Calculated properties

rev-vdW-DF2 predicts that I substituting for Te (next to 3 W) in WMoSe2Te2 [P3m1] (1 in 8) has a lattice constant a of 3.413 Å, a lattice constant c of 13.56 Å, a mean distance from the doped site to its 3 nearest neighbours of 2.777 Å and a change in volume per atom of -0.484 %. rev-vdW-DF2 predicts that a substitutional Cl impurity at the Se site in MoSSeTe2W [P3m1, No. 156] (1/4 substitution) has a lattice constant a of 3.365 Å, a lattice constant c of 13.29 Å, a mean distance from the doped site to its 3 nearest neighbours of 2.508 Å and a change in volume per atom of -1.251 %. DFT (PBE) predicts that HfN2Zr [P-6m2, No. 187] has a lattice constant a of 3.171 Å and a lattice constant c of 5.469 Å. DFT (PBEsol) predicts that a substitutional As impurity at the P site in gallium(III) phosphide [R-3m, No. 166] (+0.75% biaxial strain in the (0001) plane, 1/14 doping) has a lattice constant a of 3.856 Å, a lattice constant c of 19.10 Å, a mean distance from the doped site to its 4 nearest neighbours of 2.420 Å and a change in volume per atom of 0.387 %. DFT (PBEsol) gives AuPtTi2 [P4/mmm, No. 123] a lattice constant a of 2.816 Å and a lattice constant c of 7.852 Å. DFT (PBE) gives Ge2NiPd [Pmn21, No. 31] a lattice constant a of 3.524 Å, a lattice constant b of 5.663 Å, a lattice constant c of 6.097 Å, a density of 8.472 g/cm³, a mean distance to the nearest neighbour of 2.437 Å and a shortest distance between two atoms of 2.429 Å. DFT (r2SCAN) gives Sn substituting for Al (site 4 of 5) in InAl5As6 [P1] (1 in 10) a lattice constant a of 4.098 Å, a lattice constant b of 6.717 Å, a lattice constant c of 10.79 Å, a mean distance from the doped site to its 4 nearest neighbours of 2.665 Å and a change in volume per atom of 2.561 %. DFT (PBEsol) predicts that P substituting for Se in a sheet of PtSSe (1 in 12) has a lattice constant a of 3.622 Å, a height between the outermost atoms of 2.574 Å, a mean distance from the doped site to its 3 nearest neighbours of 2.308 Å and a change in area per atom of 0.395 %. DFT (PBE) predicts that a substitutional N impurity at the P site in ClGe2PZr2 [P4mm, No. 99] (1/4 substitution) has a lattice constant a of 3.633 Å, a lattice constant c of 8.217 Å, a mean distance from the doped site to its 5 nearest neighbours of 2.577 Å and a change in volume per atom of -1.893 %. rev-vdW-DF2 gives a substitutional Ge impurity at the Mn site in manganese phosphorus trisulfide [C2/m, No. 12] (1/6 substitution) a lattice constant a of 6.045 Å, a lattice constant b of 10.48 Å, a lattice constant c of 6.718 Å, a mean distance from the doped site to its 6 nearest neighbours of 2.708 Å and a change in volume per atom of 2.031 %. DFT (r2SCAN) gives Au3Sc [P63/mmc, No. 194] a lattice constant a of 5.939 Å and a lattice constant c of 4.751 Å. Measurements on Ba2CaMoO6 (I4/m) find a = 5.906, c = 8.388 Å (tetragonal tilted double perovskite (a0a0c-), 100 K, synchrotron X-ray powder diffraction). DFT (LDA) predicts that Ba2CaMoO6 [I4/m, No. 87] has a lattice constant a of 5.812 Å and a lattice constant c of 8.336 Å. DFT (r2SCAN) gives C5GeSi6 [Pmm2, No. 25] a lattice constant a of 3.124 Å, a lattice constant b of 9.858 Å and a lattice constant c of 4.531 Å. DFT (PBEsol) predicts that Sb substituting for V in Ca3VCAs2 [P-6m2] (1 in 4) has a lattice constant a of 3.776 Å, a lattice constant c of 12.71 Å, a mean distance from the doped site to its 3 nearest neighbours of 2.533 Å and a change in volume per atom of 3.674 %. DFT (PBEsol) predicts that a substitutional I impurity at the Se site (next to 6 W) in BSeTiW [P-6m2, No. 187] (1/8 substitution) has a lattice constant a of 3.299 Å, a lattice constant c of 11.86 Å, a mean distance from the doped site to its 6 nearest neighbours of 2.868 Å and a change in volume per atom of 1.971 %. DFT (PBE) gives CoCu3 [Fm-3m, No. 225] a lattice constant a of 5.737 Å, a density of 8.781 g/cm³, a mean distance to the nearest neighbour of 2.484 Å and a shortest distance between two atoms of 2.484 Å. DFT (PBEsol) predicts that Al3O6Sc [Cm, No. 8] has a lattice constant a of 10.78 Å, a lattice constant b of 2.925 Å and a lattice constant c of 6.343 Å. DFT (PBEsol) predicts that CuO2Zn [Pmma, No. 51] has a lattice constant a of 5.515 Å, a lattice constant b of 5.516 Å, a lattice constant c of 3.571 Å, a density of 4.919 g/cm³, a mean distance to the nearest neighbour of 1.943 Å and a shortest distance between two atoms of 1.936 Å. DFT (PBE) predicts that WRuIr2O8 [Pmmm] has a lattice constant a of 3.126 Å, a lattice constant b of 6.482 Å and a lattice constant c of 6.562 Å. DFT (r2SCAN) gives a substitutional Mo impurity at the Nb site in NbRh [P4/mmm, No. 123] (1/16 substitution) a lattice constant a of 2.850 Å, a lattice constant c of 3.840 Å, a mean distance from the doped site to its 12 nearest neighbours of 2.756 Å and a change in volume per atom of -0.251 %. PBE+D3(BJ) predicts that P substituting for Se (site 2 of 2) in InGa3Se2S2 [P3m1] (1 in 8) has a lattice constant a of 3.764 Å, a lattice constant c of 15.58 Å, a mean distance from the doped site to its 3 nearest neighbours of 2.318 Å and a change in volume per atom of -1.261 %. DFT (PBE) gives a substitutional Sb impurity at the Hg site (site 4 of 4) in CdHg4Se4Te [Imm2, No. 44] (1/12 substitution) a lattice constant a of 4.515 Å, a lattice constant b of 4.536 Å, a lattice constant c of 31.63 Å, a mean distance from the doped site to its 4 nearest neighbours of 2.814 Å and a change in volume per atom of 2.199 %. Experiment gives SnSe2 (trigonal, P-3m1) a density of 6.01 g/cm³. DFT (PBEsol) gives tin(IV) selenide [I-42d, No. 122] a lattice constant a of 5.786 Å, a lattice constant c of 10.80 Å, a density of 5.081 g/cm³, a mean distance to the nearest neighbour of 2.553 Å and a shortest distance between two atoms of 2.553 Å. DFT (PBE) gives Al3Ga2N5 [R-3m] a lattice constant a of 2.935 Å and a lattice constant c of 36.01 Å.